DFT results

Formula; Symmetry; Case; Method; Computed smallest valence-to-conduction band gap at the same k-point [eV]; experiment
KCl2; C2/m; -; HSE; 4.368; -
wurtzite-derived CdGeN₂; -; (010)-oriented surface, thickness t = 13.7 Å; GGA-PBEsol; 1.096; -
Na₃Ba₃As₂Bi; P-62m; (10-10)-oriented surface, thickness t = 21.2 Å; HSE; 0.790; -
Ca2AuN; Cmcm; (110) surface, 10.3 Å film; HSE06+D3(BJ); 0.408; -
Ga2SeS; Imm2; sheet, 1 layer; vdW-DF2; 2.449; -
In2TeSe; P-3m1; sheet, 2 layers; HSE06+D3(BJ); 1.647; -
Bi₂S₂Se; R-3m; nanosheet, number of layers: 2; rVV10; 0.655; -
Zn₄MgS₃Te₂; R3m; (11-20)-oriented surface, thickness t = 8.0 Å; SCAN; 2.449; -
LaO₂; Amm2; (010)-oriented surface, thickness t = 5.6 Å; HISS; 4.725; -
InSbTe4; C2/m; (010) surface, 4.3 Å film; r²SCAN; 0.419; -
PbMgSe₂; R3m; (11-20)-oriented surface, thickness t = 12.0 Å; r²SCAN; 1.897; -
Pb₃MgS₃Se; Cm; (010)-oriented surface, thickness t = 6.1 Å; HISS; 1.326; -
AlInSe₂; P-1; (010)-oriented surface, thickness t = 15.1 Å; HSE; 1.905; -
VLuO₄; P2/c; -; HSE; 3.534; VLuO4 (I41/amd): band gap 3.79 eV (normal-incidence reflectance maximum)
CsSbF₄; C2; (100)-oriented surface, thickness t = 7.5 Å; HSE; 5.769; -
NaZnAsO4; I-4; (100) surface, 12.8 Å film; HSE; 4.406; -